Task: estimate the GGA-PBEsol result for W4Rh (I4/m).
Answer: volume 15 Å³ per atom

Measurements on Mg3BN3 (P63/mmc) find a volume of 12.46 Å³/atom (diffraction).
Q: What does PET-OMat-S (machine-learned potential) give for hexagonal magnesium boron nitride (Mg<sub>3</sub>BN<sub>3</sub>) (P6<sub>3</sub>/mmc)?
A: The volume is 13 Å³ per atom.